Computed values

| formula | space group | case | functional | volume [Å³/atom] | experiment |
|---|---|---|---|---|---|
| A15 IrV3 | Pm-3n | +2.4% biaxial strain parallel to (110) | MACE-MPA-0 (machine-learned potential) | 13.8 | unstrained IrV3 (Pm-3n): volume 13.70 Å³/atom (diffraction) |
| Hf3Mn2Si4 | C2/m | +1.5% biaxial strain parallel to (001) | DFT-PBEsol | 15.3 | - |